* Ge3Si in P3m1, -0.5% uniaxial strain along [0001]: PBE ΔE vs. the undeformed cell 0.280 meV/atom, σ_uniaxial (tensile > 0) -0.771 GPa
* Zn₄Se₃Te in No. 156: SevenNet-0+D3(BJ) (machine-learned potential) mean atomic volume 24.1 Å³ per atom
* Mn₃S₄ in No. 227: r2SCAN (remark: not the ground state) magnetic moment 1.86 μ_B/atom
* Cd₂SSe in No. 24, ε_biax = +1% in the (001) plane: r2SCAN effective mass of electrons 0.12 m₀
* Zr₂PbBaO₆ in No. 25, ε_biax = +2% in the (001) plane: PW91 mean atomic volume 15.5 Å³ per atom
* Al₃Ag₅ in No. 5, using the Mg₅Al₃ cell parameters: LDA (remark: doubtful) density of states N(E) averaged over approximately EF ± 0.2 eV 0.388 states/eV per atom
* Fe₂LaSrO₆ in No. 123, nonmagnetic calculation: LDA density of states N(E) averaged over approximately EF ± 0.2 eV 1.407 states/eV per atom
* AlGa₆P₃As₄ in No. 160: GFN1-xTB (tight binding) (remark: without LO-TO splitting) top zone-centre optical mode 343 1/cm
* anatase-type ZrO₂, ε_biax = +2% in the (001) plane: SevenNet-0 (machine-learned potential) mean atomic volume 15.1 Å³ per atom [lab value: unstrained ZrO2 (P21/c): volume = 11.74 Å³/atom (diffraction)]
* MoS₂, two-dimensional structure, +1% uniaxial strain along the shortest lattice vector, other dimensions fixed: PBE ΔE vs. the undeformed cell 1.038 meV/atom, uniaxial stress (tension positive) 1.272 N/m
* RuTaO₄ in No. 14: PBE largest local magnetic moment (spin contribution) 0.586 μ_B
* ZrN in P63/mmc, +3% biaxial strain in the (0001) plane, other dimensions held: r2SCAN (remark: doubtful) Fermi velocity averaged over the Fermi surface 4.547 10⁵ m/s
* CsRbCl2 in P4/mmm, +2% biaxial strain in the (001) plane: PBE total (electronic + ionic) dielectric constant 12.0
* GaAlSe₃ in No. 155: MACE-MPA-0 (machine-learned potential) (remark: without LO-TO splitting) top zone-centre optical mode 265 1/cm
* LuLaO₃ in No. 164: HSE06@PBE (remark: doubtful) theoretical direct band gap 5.524 eV [lab value: LuLaO3 (perovskite, Pnma): optical gap = 5.6 eV]
* PtCoSi₂ in No. 31: PBE ρ_calc 9.483 g/cm³, mean nearest-neighbor separation 2.341 Å, lattice constant a 3.449 Å, b-axis lattice constant 5.299 Å, c 5.945 Å, ⟨d⟩ from the Pt site to its 10 NNs 2.598 Å